Compound & Space group & System & Method & Remark & Workfunction [eV] & measured \\
\hline
pseudomorphic Ni overlayer on Cu(100) at 1 ML coverage & - & - & r2SCAN+rVV10 & the added element's arrangement is assumed & 4.9 & - \\
CuAl$_2$ & I4/mcm & (211) surface, outer planes as cut: Al/Al/Al/Cu at depths of 0.0/0.1/0.4/0.7 Å, axes: 6.0 × 6.0 × 4.9 Å & RPBE//rev-vdW-DF2 & not checked against measurements & 4.2 & - \\
NiSi & Pnma & (011) surface, outer planes as cut: Ni2/Si2/Si2/Ni2 at depths of 0.0/0.8/1.7/2.5 Å, axes: 5.2 × 3.4 × 5.6 Å & RPBE//rev-vdW-DF2 & not checked against measurements & 4.3 & NiSi (Pnma): work function = 4.82 eV \\
Ti$_5$Si$_3$ & P6$_3$/mcm & (10-10) surface, outer planes as cut: Ti2/Si2/Si2/Ti2 at depths of 0.0/0.4/1.8/2.1 Å & rev-vdW-DF2 & not checked against measurements & 4.1 & Ti5Si3 (P63/mcm): work function = 3.71 eV \\
Rh & Fm-3m & (3 -1 1) face, miscut from (100), without reconstruction & r2SCAN+rVV10 on rescaled PBEsol geometries & not checked against measurements & 4.9 & - \\
HfSi & Pnma & (111) surface, outer planes as cut: Si/Hf/Si/Hf at depths of 0.0/0.7/0.8/1.1 Å, axes: 6.9 × 3.8 × 5.2 Å & optB88-vdW//rev-vdW-DF2 & not checked against measurements & 4.4 & - \\
NbAl$_3$ & I4/mmm & (110) surface, outer planes as cut: Al2/AlNb/Al2/AlNb at depths of 0.0/1.4/2.7/4.1 Å, axes: 3.8 × 3.8 × 8.6 Å & rev-vdW-DF2 & not checked against measurements & 4.1 & - \\
NiAl & Pm-3m & (111) surface, 4.05 × 7.01 Å² cell, 16.5 Å slab cleaved along a stepped path & r2SCAN meta-GGA & - & 4.5 & NiAl (CsCl structure (B2), Pm-3m): work function = 4.81 eV ((110) face, photoemission low-energy cutoff) \\
CoSi & P2$_1$3 & (100) surface, outer planes as cut: Si/Co/Co/Si at depths of 0.0/0.1/1.3/1.4 Å & rev-vdW-DF2 & not checked against measurements & 4.9 & CoSi (P213): work function = 4.87 eV (polycrystal) \\